Computed values

Compound & Symmetry & System & Method & Bulk modulus [GPa] & measured \\
\hline
NiAg$_9$ intermetallic & P$\bar{6}$m2, hexagonal & - & MACE-MPA-0 (machine-learned potential) & 85 & - \\
Mo7Ag & C2/m & - & EAM (force field) & 214 & - \\
Sb$_2$Te$_2$S & R3m, rhombohedral & - & rev-vdW-DF2 & 44 & - \\
ferroelectric LiTaO3 & R3c & - & PBEsol & 132 & bulk modulus 124.6 GPa (single crystal, 298 K, constant E, Reuss value from measured single-crystal elastic constants) \\
zinc-blende indium mononitride & - & - & PBE & 121 & InN (P63mc): bulk modulus 126 GPa (powder) \\
MgO & Fm-3m & - & SevenNet-l3i5 (machine-learned potential) & 134 & bulk modulus 159.9 GPa (periclase, single crystal, 298 K, isothermal, ultrasonic interferometry) \\
hafnium titanium chromium nitride (Hf$_3$Ti$_2$CrN$_6$) & Pm, monoclinic & - & PET-OMat-S (machine-learned potential) & 238 & - \\
Ga$_2$O$_3$ (gallium sesquioxide) & R$\bar{3}$, rhombohedral & lattice parameters set to Al$_2$O$_3$ values & PBEsol & 300 & unstrained Ga2O3 (β, C2/m): bulk modulus 185 GPa (single crystal) \\